Calculated properties

rVV10 run on CrSiTe3 (R-3) finished: E_f = -0.1 eV atom⁻¹
r²SCAN run on Ca2PdPt (Fm-3m, #225) finished: E_f = -0.8 eV atom⁻¹
r2SCAN+D3(BJ) run on PSi (R-3m, #166), external pressure of 4.5 GPa finished: minimum optical phonon frequency ω_min at the Γ point (imaginary modes negative) = 114.8 1/cm
r2SCAN+SOC run on CaMnO8S2 (C2/m, #12) finished: magnetic moment per atom = 0.4 Bohr magnetons per atom
rev-vdW-DF2 run on CaHgI2 (R-3m, #166) finished: elastic-constant Debye temperature T_D = 104.5 K
SevenNet-l3i5 (machine-learned potential) run on WAlS4 (Cmmm) finished: volume per atom = 19 Å3/atom
LDA run on Pt2V (Cmcm, #63) finished: electronic density of states near the Fermi level (within about 0.2 eV) = 0.934 states/eV per atom
GGA-PBEsol run on AlCu3 (P4/mmm) finished: e-ph resistivity at 300 K (I ∥ ab) = 4.039 μΩ cm, c-axis electron-phonon resistivity at 300 K = 3.902 μΩ cm, electron-phonon coupling constant λ = 0.268, electron mean free path (EMFP) at 300 K = 18.60 nm
r²SCAN run on Ca6S8Zr (Fm-3m, #225) finished: average electron effective mass = 0.66 m_0
HSE06 run on Ba3PtO4 (I4/mmm), +0.5% biaxial strain in the (001) plane finished: minimum optical phonon frequency ω_min at the Γ point (imaginary modes negative) = 22.14 1/cm
HSE06 run on Al2InN5Sc2 (R-3m, #166), (0001) in-plane biaxial strain of -1.2% finished: computed E_gap = 1.9 eV
mBEEF run on Ba3S4Sr (P4/mmm, #123) (remark: doubtful) finished: average electron effective mass = 0.49 m_0
HSE03 run on CaAuC2 (Amm2) finished: electronic density of states near the Fermi level (within about 0.2 eV) = 0.204 states/eV per atom, mean carrier speed at the Fermi energy = 5.976 10⁵ m/s
r²SCAN run on CrTa3 (Pm-3n, #223) finished: density ρ = 14.43 g/cc, ⟨d_NN⟩ = 2.653 Å, cell length a = 5.154 Å, average of the 14 shortest interatomic distances from the Ta site = 2.995 Å
r²SCAN run on cubic perovskite GeO3Sr finished: E_f = -2.4 eV atom⁻¹
vdW-DF-cx run on HfPdCuSi2 (I-4m2) finished: electronic density of states near the Fermi level (within about 0.2 eV) = 0.269 states/eV per atom, Hill shear modulus = 67.71 GPa, isotropic Young's modulus in the Voigt–Reuss–Hill (VRH) scheme = 179.3 GPa, C11 = 219.1 GPa, C12 = 136.0 GPa, C13 = 138.3 GPa
r2SCAN+rVV10 run on Cl2Kr (P42/mnm, #136) finished: E_f = -0.1 eV atom⁻¹
GGA-PBEsol run on Cu8Ru (I4/mmm, #139) finished: bulk modulus = 182 GPa
MVS run on AlAsGaSb (Pmc21, #26), (100) in-plane biaxial strain of -0.5% finished: computed direct gap E_g,dir = 1.194 eV
GGA-PBEsol run on Ge7STe6 (R-3m) finished: Hill shear modulus = 44.14 GPa, isotropic Young's modulus in the Voigt–Reuss–Hill (VRH) scheme = 105.4 GPa, C11 = 112.3 GPa, C12 = 23.12 GPa, C13 = 38.26 GPa, C33 = 92.74 GPa
GGA-PBEsol run on HfPd3Zn2 (P4/mmm, #123), cell parameters taken from NbPd3Zn2 finished: e-ph resistivity at 300 K (I ∥ ab) = 11.40 μΩ cm, c-axis electron-phonon resistivity at 300 K = 9.670 μΩ cm, electron-phonon coupling constant λ = 0.295, electron mean free path (EMFP) at 300 K = 12.54 nm
r2SCAN+rVV10 run on BP (P63/mmc, #194), external pressure of 2 GPa finished: volume per atom = 10 Å3/atom; vs experiment: BP (F-43m) at ambient pressure: volume 11.68 Å³/atom (diffraction)
LDA run on AuPS2 (Cm, #8) finished: bulk modulus = 52 GPa
GGA-PBEsol run on BiO6Ra2Y (C2/m, #12) finished: computed direct gap E_g,dir = 2.078 eV